Computed values

We ran MACE-MPA-0 (machine-learned potential) on neutral Al on the Ru site (Al(Ru)) in B2 ruthenium aluminide (Al-rich case, periodic cell with 32 atoms) and found that its ΔEf is -1.2 eV. We ran LDA on a neutral N monovacancy (V(N)) (site 1 of 2) in Hf5CN4 (R-3m) (30 atoms/cell) (remark: doubtful) and found that its density of states within about 0.4 eV of the Fermi energy is 0.277 states/eV per atom. We ran PBE on a titanium monosilicide(100) slab (Cmmm) (slab thickness = 12.7 Å) and found that its vacuum work function is 3.8 eV. When the (010) surface of TiW2 (Cmmm) (13.5 Å film) is calculated with rev-vdW-DF2 (remark: doubtful: it includes the strain energy of another functional's geometry), the specific surface energy is 3.0 J/m^2. We ran PBE on Sc2InGaO6 (P-3m1) (remark: doubtful: it includes the strain energy of another functional's geometry) and found that its enthalpy of formation is -2.5 eV atom⁻¹. We ran PET-MAD-S 1.6 (machine-learned potential) on cesium tin(IV) iodide double perovskite and found that its cell volume per atom is 45 A^3/atom. Experimentally, it has a volume of 43.67 Å³/atom (293 K, diffraction). We ran PBEsol on Ga at the Si position (Ga(Si)) in GeSi2C2Sn (Cm) (sublattice concentration 1/10) and found that its density of states within about 0.4 eV of the Fermi energy is 0.153 states/eV per atom. We ran r²SCAN+rVV10 on the (001) surface plane of stishovite (silica) (P42/mnm) (slab thickness = 9.4 Å) and found that its calculated minimum vertical band gap is 3.286 eV. Experimentally, bulk SiO2 (P42/mnm) has an optical gap of 8.75 eV (single crystal, 290 K, optical absorption threshold). When Fe at the Rh position (Fe(Rh)) in C16 Zr2Rh (sublattice concentration 1/8) is calculated with PBEsol, the density of states within about 0.4 eV of the Fermi energy is 1.254 states/eV per atom. We ran rev-vdW-DF2 on a sheet of ScSb3Se2Te4 (Pm) (2-layer) and found that its cleaving energy is 0.4 J/m^2. When Cd4S3O (Pm-3m) is calculated with MACE-MPA-0 (machine-learned potential), the Debye temperature (elastic) is 284.0 K. We ran PBEsol on a CuGaOS(11-20) slab (P3m1) (slab thickness = 6.9 Å) and found that its average nearest-neighbour interatomic distance is 2.024 Å, its height difference between the highest and lowest nuclei in the film is 6.716 Å and its minimum atomic pair distance r_min is 1.844 Å.